formula  space group  case  functional  remark  result  expt.
monoclinic zinc metasilicate  Cm, #8  -  SevenNet-l3i5+D3(BJ) (machine-learned potential)  -  lowest ω_opt(Γ) (< 0 if imaginary) 44.69 1/cm  -
orthorhombic BiSbS₃  Pnma, #62  -  PBE  doubtful: it includes the strain energy of another functional's geometry  formation energy -0.3 eV/atom  -
K5AuCSe  R3m  -  PBE  doubtful  length of lattice vector c 38.14 Å  -
rhombohedral gold vanadium oxide (AuVO₂)  R3̄m, #166  ferromagnetically ordered  LDA (VWN)  -  net magnetization 0.2 μ_B/atom  -
ScInO3  R32  -1% biaxial strain in the (0001) plane  r2SCAN  -  V/N 12 Å3/atom  -
trigonal Cd₆S₅Se  P3m1, #156  -  HSE06@PBE  -  calculated min. direct gap 1.701 eV  -
rhombohedral Hf₄CN₃  R3̄m, #166  uniaxial strain ∥ [0001]: +2%  PBEsol  -  V/N 12 Å3/atom  -
cubic titanium lead tantalum oxide (TiPb₂TaO₆)  Fm3̄m, #225  -  r2SCAN  -  crystal density 9.555 g/cm^3; average nearest-neighbor distance 2.167 Å; unit cell dimension a 8.010 Å; avg. NN distance at the Ti site (6 neighbors) 2.001 Å  -
Cu2S  Pn-3m  +3% biaxial strain in the (001) plane  r2SCAN  -  V/N 20 Å3/atom  unstrained Cu2S (P43212): volume = 15.02 Å³/atom (diffraction)
Cd4As2S  P3m1  -3% biaxial strain in the (0001) plane  PBEsol  -  V/N 27 Å3/atom  -
orthorhombic barium zirconium titanium oxide (Ba₂ZrTiO₆)  Pmm2, #25  +1.5% shear, axes [001] and [100]  PET-OMat-S (machine-learned potential)  doubtful: the cells may differ in a second way, such as a distortion that only some of them made, so their differences needn't come from the stated change  strain energy per atom -4.919 meV/atom; shear stress τ 0.695 GPa  -
rhombohedral CdZnSSe  R3m, #160  -  PET-MAD-S 1.6 (machine-learned potential)  without LO-TO splitting  highest Γ-point phonon frequency 298 1/cm  -
tetragonal FePd₂PtNi₄ intermetallic  P4mm, #99  uniaxial strain ∥ [001]: +2.25%  PBE  -  V/N 13 Å3/atom  -
trigonal CdZrNSb  P3m1, #156  -  PBE  without LO-TO splitting  highest Γ-point phonon frequency 699 1/cm  -
orthorhombic molybdenum tungsten niobium carbide (MoW₂NbC₄)  Pmm2, #25  under 5 GPa pressure  LAK  -  DOS within ~0.2 eV of E_F 0.332 states/eV per atom  -
tetragonal KNi₂PBr  I4mm, #107  -  PBE  -  V/N 20 Å3/atom  -
tetragonal Si₂C₃  I4̄m2, #119  -  PET-OMAD-S (machine-learned potential)  -  V/N 9 Å3/atom  -
Mo2N  I41/amd  +3.6% biaxial strain in the (001) plane, other dimensions held  PET-OMAD-S (machine-learned potential)  -  strain energy per atom 58.12 meV/atom; ⟨σ_∥⟩ (tension positive) 20.12 GPa  -
orthorhombic hafnium tungsten oxide (HfWO₅)  Pmn2₁, #31  -  PW91  doubtful  directionally averaged hole effective mass (harmonic mean) 3.986 m_0  -
tetragonal yttrium platinum antimonide (YPt₂Sb₂)  I4/mmm, #139  -  AM05  -  DOS within ~0.2 eV of E_F 0.349 states/eV per atom  -
trigonal hafnium titanium carbide (HfTi₂C₃)  P3̄m1, #164  -  PBE  -  V/N 11 Å3/atom  -
wurtzite InAs  P63mc  -  GFN1-xTB (tight binding)  -  elastic modulus C44 11.33 GPa; Poisson's ratio (Voigt–Reuss–Hill average) 0.373; calculated Vickers hardness (empirical relation) 2.218 GPa; longitudinal sound velocity v_l (polycrystalline) 3.601 km/s; S-wave velocity of the polycrystalline material 1.619 km/s; θ_D^el 178.8 K  InAs (F-43m): Poisson's ratio = 0.3, longitudinal speed of sound = 4.28 km/s, transverse speed of sound = 2.35 km/s; InAs (sphalerite, F-43m): Vickers hardness = 3.3 GPa; InAs (zincblende, F-43m): Debye temperature = 251 K (0 K, from elastic constants)
tetragonal ordered W₀.₅Mo₀.₅O₃  P4/nmm, #129  biaxial ε_∥ = +1%, (110) plane  PET-MAD-S 1.6 (machine-learned potential)  -  lowest ω_opt(Γ) (< 0 if imaginary) -219.3 1/cm  -
monoclinic Fe₄Pd₂PtNi intermetallic  C2/m, #12  -  MACE-MPA-0 (machine-learned potential)  -  V/N 13 Å3/atom  -
RbScO2  P63/mmc  -3% biaxial strain in the (0001) plane  PBE  -  calculated min. direct gap 3.962 eV  -
monoclinic hafnium niobium carbide (Hf₅NbC₆)  C2/m, #12  biaxial ε_∥ = +2%, (001) plane  r2SCAN  doubtful  strain energy per atom 17.28 meV/atom  -
tetragonal WPt intermetallic  P4/mmm, #123  uniaxial strain ∥ [110]: -1.5%  PET-OMat-S (machine-learned potential)  -  lowest ω_opt(Γ) (< 0 if imaginary) 95.10 1/cm  -
tetragonal TiNiAl₂ intermetallic  I4/mmm, #139  uniaxial strain ∥ [001]: +1.5%  PBE  -  DOS within ~0.2 eV of E_F 1.014 states/eV per atom; average band velocity magnitude at E_F 2.187 10⁵ m/s; near-E_F spin polarization 13.56 %; highest spin moment of any atom 0.691 μB; strain energy per atom -0.031 meV/atom; longitudinal stress in uniaxial tension (+) or compression (−) 0.019 GPa  -
trigonal tantalum niobium molybdenum selenide (Ta₂NbMoSe₈)  P3m1, #156  -  r2SCAN  doubtful  DOS within ~0.4 eV of E_F 0.496 states/eV per atom  -
hexagonal cadmium(II) telluride  P6₂22, #180  -  r2SCAN  -  polycrystalline shear modulus in the Voigt-Reuss-Hill approximation 18.14 GPa; VRH Young's modulus 47.71 GPa; Poisson's ratio (Voigt–Reuss–Hill average) 0.315; longitudinal sound velocity v_l (polycrystalline) 3.259 km/s; S-wave velocity of the polycrystalline material 1.694 km/s; θ_D^el 178.7 K  CdTe (F-43m): shear modulus = 14 GPa (polycrystal, 298 K), Young's modulus = 38.4 GPa; CdTe (cubic, F-43m): Debye temperature = 160 K; CdTe (zincblende, F-43m): Poisson's ratio = 0.41, longitudinal speed of sound = 3.4 km/s (300 K), transverse speed of sound = 1.7 km/s (300 K)
Pb2ZrTiO6  I4/m  -  PBEsol  -  V/N 13 Å3/atom  -
B20 CoSi  P213  +1% biaxial strain in the (001) plane  PBE  -  crystal density 6.571 g/cm^3; average nearest-neighbor distance 2.323 Å; minimum distance from Co to its nearest neighbors 2.323 Å; longest Co bond length in the first coordination shell 2.743 Å; strain perpendicular to the (001) plane -0.759 %  unstrained CoSi (P213): density = 6.56 g/cm³ (300 K)